Calculated properties

Neutral Ti_Zr in ordered Hf0.25Zr0.5Ti0.25O2 in No. 111 (24-site supercell, all Δμ = 0 relative to the elemental phases) was studied in DFT-PBE, where its E_f equals 1.83 eV.
Within PET-OMat-S (machine-learned potential), IrCo3 in No. 221 is found to have a K0 of 113 GPa.
MoCrW4N6 in No. 1 was studied in DFT-r2SCAN (remark: doubtful: it includes the strain energy of another functional's geometry), where its E_form equals -0.34 eV/atom.
ordered Sn0.25Ge0.75Te0.125S0.125Se0.75 in No. 8 was studied in rVV10, where its E_form equals -0.30 eV/atom.
zincblende Sn0.5Ge0.5 was studied in DFT-PBE, where its lattice constant a equals 6.205 Å, its crystal density equals 5.319 g/cm3, its average nearest-neighbor distance equals 2.687 Å and its average distance between Ge and its 4 nearest neighbours equals 2.687 Å.
Within DFT (LDA), neutral As_Al (next to 3 As and 1 P) in ordered AlP0.2As0.8 in No. 82 (30-site supercell, all Δμ = 0 relative to the elemental phases) (remark: doubtful: it includes the strain energy of another functional's geometry) is found to have an E_f of 2.40 eV.
A (11-20)-oriented surface of AlGa2B2P5 in No. 160 (t_film = 3.6 Å) was studied in DFT-PBE, where its specific surface energy equals 0.40 J m⁻².
Measurements on FeSb2 (Pnnm) find a volume of 20.32 Å³/atom (diffraction). FeSb2 in Pnnm was studied in PET-OMat-S (machine-learned potential), where its mean atomic volume equals 20.4 Å3/atom.
When ZnS (cubic, F-43m) is measured, the electron affinity is 3.9 eV (298 K). The (11-20) surface of 15R-ZnS in R3m (3.8 Å film) was studied in DFT-PBEsol, where its electron affinity (EA) equals 3.18 eV.
NaTl-type ZnLi was studied in DFT-r2SCAN, where its DOS within ~0.2 eV of EF equals 0.290 states/eV per atom and its avg. Fermi velocity vF equals 10.67 10⁵ m/s.
Within DFT-PBEsol, SnZnCTe in No. 160 is found to have a DOS within ~0.4 eV of EF of 0.133 states/eV per atom.
Within PW91, a (001) slab of Al5Co (film thickness ~13 Å, {111}-oriented with respect to the parent cubic axes, Fe in place of the outermost Al) is found to have a DOS within ~0.2 eV of EF of 0.694 states/eV per atom, a degree of spin polarisation around EF of -31.54 % and a largest local magnetic moment (spin contribution) of 2.321 μ_B.
WMoS4 in Pmma was studied in rVV10 (remark: doubtful: it includes the strain energy of another functional's geometry), where its E_form equals -0.92 eV/atom.
In6Al2P6SbAs in Cm was studied in DFT-PBEsol, where its enthalpy of mixing ΔH_mix from the Aem2 end members In3AlP3As and In3AlP3Sb equals 2.765 meV/atom.
NbTiSiGe in No. 59 was studied in PET-OMat-S (machine-learned potential), where its K0 equals 140 GPa.
Within DFT-r2SCAN, Pb_Bi (site 3 of 4) in a sheet of ordered Sn0.5Ge0.5Bi2Se4 (Pb doping level: 25%) (remark: doubtful) is found to have a vacuum work function of 5.60 eV.